Computed values

With r2SCAN+U, we obtain for Na4FeO2F3 (P3m1) a V/N of 11.3 Å^3/atom.
With r2SCAN+D4, we obtain for rhombohedral Sb₂Te₂Se (R3m, No. 160) a V/N of 31.1 Å^3/atom. Measurements on Sb2Te2Se (R-3m) find a volume of 30.32 Å³/atom (302 K, diffraction).
With r2SCAN, we obtain for ScInO3 (R3c) a V/N of 12.2 Å^3/atom.
Calculations on θ-tantalum(III) nitride with PBE yield a V/N of 10.9 Å^3/atom. In the lab, it shows a volume of 10.78 Å³/atom (diffraction).